DFT results

HSE run on Ca2ZnSi [Fm-3m] finished: calculated energy gap = 0.00 eV
vdW-DF-cx run on V2Ir5Mn [Amm2], on the lattice of Ta2Ir5Mn finished: calculated energy gap = 0.00 eV
HSE run on LiClF [I4/mmm] finished: calculated energy gap = 2.68 eV
HSE run on V2O3 (vanadium sesquioxide) [C2/m] finished: calculated energy gap = 0.00 eV [experimental value: V2O3 (phase not stated): band gap 0.6 eV (approximate, insulating phase below about 150 K)]
HSE run on SrNi3B [Imma] finished: calculated energy gap = 0.00 eV
HSE03 run on Ta5Rh [Cmmm], +1% uniaxial strain along [100] finished: calculated energy gap = 0.00 eV
optB88-vdW run on AuAg2In2 [I4mm] finished: calculated energy gap = 0.00 eV
LDA run on Y2MnS4 [Fd-3m], +3% uniaxial strain along [001] finished: calculated energy gap = 0.39 eV
HSE12s run on YCu2Sn2 [P4/nmm], +2% biaxial strain in the (001) plane finished: calculated energy gap = 0.00 eV
GGA-PBEsol run on Cs2CaZn2S4 [C2/m] finished: calculated energy gap = 2.54 eV
HSE run on Co4NiVS8 [R3m], +3% biaxial strain in the (0001) plane, other dimensions held (remark: doubtful) finished: calculated energy gap = 0.66 eV
rev-vdW-DF2 run on gamma-gallium selenide, +1.5% uniaxial strain along [11-20] finished: calculated energy gap = 0.52 eV [experimental value: unstrained GaSe (R3m): band gap 2.0 eV]
HSE06@PBE run on SnO (tin monoxide) [Cmce] finished: calculated energy gap = 2.09 eV [experimental value: SnO (P4/nmm): band gap 0.7 eV]
sX-LDA run on RuPd2NiSi4 [Pm] finished: calculated energy gap = 0.00 eV
r²SCAN run on AgCuAu2Sn2 [Immm] finished: calculated energy gap = 0.00 eV
HSE run on Cs2PdHgBr6 [I4/mmm], -3% uniaxial strain along [100] finished: calculated energy gap = 2.50 eV